{"compound": "Se2Sn", "space_group": "I-42d", "system": "-4.5% uniaxial deformation along [110], cell otherwise fixed", "method": "PET-OMat-S (machine-learned potential)", "remark": "without LO-TO splitting", "highest Γ-point phonon frequency [cm^-1]": 235}
{"compound": "Nb4VCrC2N4", "space_group": "Cm", "system": "+3% biaxial strain in the (100) plane, other dimensions held", "method": "DFT-PBEsol", "remark": "without LO-TO splitting", "highest Γ-point phonon frequency [cm^-1]": 614}
{"compound": "rock-salt SSc", "space_group": "Fm-3m", "system": "[001] axis strained uniaxially by -0.75%", "method": "DFT-PBEsol", "remark": "without LO-TO splitting", "highest Γ-point phonon frequency [cm^-1]": 342}
{"compound": "Ag2CaTe2", "space_group": "P-3m1", "method": "AM05", "remark": "without LO-TO splitting", "highest Γ-point phonon frequency [cm^-1]": 175}
{"compound": "AgO3Ta", "space_group": "C2/m", "method": "DFT (r2SCAN)", "remark": "without LO-TO splitting", "highest Γ-point phonon frequency [cm^-1]": 927}
{"compound": "L12 Rh3Ti", "system": "[111] axis strained uniaxially by +1.5%", "method": "DFT-PBEsol", "remark": "without LO-TO splitting", "highest Γ-point phonon frequency [cm^-1]": 229}
{"compound": "Al3GaP3Sb", "space_group": "Amm2", "method": "GFN1-xTB (tight binding)", "remark": "without LO-TO splitting", "highest Γ-point phonon frequency [cm^-1]": 384}
{"compound": "As4IrNiRu2Sr2", "space_group": "C222", "system": "-1.2% (010) biaxial strain", "method": "DFT-PBEsol", "remark": "without LO-TO splitting", "highest Γ-point phonon frequency [cm^-1]": 286}
{"compound": "BiSeTe", "space_group": "C2/m", "method": "PET-OMAD-S (machine-learned potential)", "remark": "without LO-TO splitting", "highest Γ-point phonon frequency [cm^-1]": 176}
{"compound": "Al3Ru2Zn", "space_group": "Cmmm", "method": "DFT-PBEsol", "remark": "without LO-TO splitting", "highest Γ-point phonon frequency [cm^-1]": 367}
{"compound": "ordered MoSe0.5Te1.5", "space_group": "Pm", "method": "r2SCAN+D3(BJ)", "remark": "without LO-TO splitting", "highest Γ-point phonon frequency [cm^-1]": 316}
{"compound": "Au2InNi", "space_group": "P4/mmm", "method": "DFT-PBEsol", "remark": "without LO-TO splitting", "highest Γ-point phonon frequency [cm^-1]": 181}
{"compound": "Au2Nb3", "space_group": "I4/mmm", "method": "DFT (r2SCAN)", "remark": "without LO-TO splitting", "highest Γ-point phonon frequency [cm^-1]": 247}
{"compound": "FeSi", "space_group": "Pm-3m", "system": "+3% (001) biaxial strain", "experimental value": "unstrained FeSi (cubic B20, P213): highest zone-centre phonon 454 cm⁻¹ (single crystal, 4 K, far-infrared reflectivity)", "method": "DFT (r2SCAN)", "remark": "without LO-TO splitting", "highest Γ-point phonon frequency [cm^-1]": 301}
{"compound": "CoNi3Cu2Sn2", "space_group": "Fmmm", "system": "at 1.5 GPa", "method": "SevenNet-0 (machine-learned potential)", "remark": "without LO-TO splitting", "highest Γ-point phonon frequency [cm^-1]": 252}
{"compound": "LiO6Pb2Sc", "space_group": "R3", "method": "DFT-PBEsol", "remark": "without LO-TO splitting", "highest Γ-point phonon frequency [cm^-1]": 570}
{"compound": "AlBiCu2O6", "space_group": "R3", "method": "MACE-MPA-0 (machine-learned potential)", "remark": "without LO-TO splitting", "highest Γ-point phonon frequency [cm^-1]": 535}
{"compound": "Hf2Se4TaTe2", "space_group": "P3m1", "system": "[1-100] axis strained uniaxially by +1%", "method": "r2SCAN+D3(BJ)", "remark": "without LO-TO splitting", "highest Γ-point phonon frequency [cm^-1]": 231}
{"compound": "Ba2GaNbO6", "space_group": "Fm-3m", "method": "DFT-PBEsol", "remark": "without LO-TO splitting", "highest Γ-point phonon frequency [cm^-1]": 767}
{"compound": "Sn5SSe4", "space_group": "I4/mmm", "method": "DFT (r2SCAN)", "remark": "without LO-TO splitting", "highest Γ-point phonon frequency [cm^-1]": 174}
{"compound": "CuSiP2", "space_group": "I-42d", "method": "DFT-PBEsol", "remark": "without LO-TO splitting", "highest Γ-point phonon frequency [cm^-1]": 459}
{"compound": "As2Ga3In2Sb3", "space_group": "R3m", "system": "+1% (10-10) biaxial strain", "method": "DFT-PBEsol", "remark": "without LO-TO splitting", "highest Γ-point phonon frequency [cm^-1]": 240}
{"compound": "Ag2CdS4Zr", "space_group": "I-42m", "system": "-1% (100) biaxial strain", "method": "PET-MAD-S 1.6 (machine-learned potential)", "remark": "without LO-TO splitting", "highest Γ-point phonon frequency [cm^-1]": 364}
{"compound": "PSiTl", "space_group": "R3m", "method": "DFT (r2SCAN)", "remark": "without LO-TO splitting", "highest Γ-point phonon frequency [cm^-1]": 466}
{"compound": "2H-NbS2", "space_group": "P63/mmc", "system": "+2.4% biaxial strain in the (0001) plane", "experimental value": "unstrained NbS2 (3-layer polytype, R3m): highest zone-centre phonon 450 cm⁻¹ (Raman spectroscopy)", "method": "rVV10", "remark": "without LO-TO splitting", "highest Γ-point phonon frequency [cm^-1]": 364}
{"compound": "GeMoSi", "space_group": "P3212", "system": "-0.75% (0001) biaxial strain", "method": "DFT-PBEsol", "remark": "without LO-TO splitting", "highest Γ-point phonon frequency [cm^-1]": 354}
{"compound": "Cd4Zn3S5Te2", "space_group": "R3m", "system": "at 4.5 GPa", "method": "DFT-PBEsol", "remark": "without LO-TO splitting", "highest Γ-point phonon frequency [cm^-1]": 342}
{"compound": "BaMoS4", "space_group": "I41/a", "method": "DFT-PBEsol", "remark": "without LO-TO splitting", "highest Γ-point phonon frequency [cm^-1]": 492}
{"compound": "In2NiPdTi2Zn2", "space_group": "P-4m2", "system": "in the unit cell of Zr2PdNiZn2In2", "method": "DFT (r2SCAN)", "remark": "without LO-TO splitting", "highest Γ-point phonon frequency [cm^-1]": 214}
{"compound": "BrO4Sb3", "space_group": "P4/mmm", "method": "PBEsol+D3", "remark": "without LO-TO splitting", "highest Γ-point phonon frequency [cm^-1]": 506}
{"compound": "Ti2NbV2Fe", "space_group": "C2/m", "system": "-4.5% biaxial strain in the (100) plane, other dimensions held", "method": "DFT (r2SCAN)", "remark": "without LO-TO splitting", "highest Γ-point phonon frequency [cm^-1]": 441}
{"compound": "Rh3Sc2Y", "space_group": "P4/mmm", "method": "DFT-PBEsol", "remark": "without LO-TO splitting", "highest Γ-point phonon frequency [cm^-1]": 302}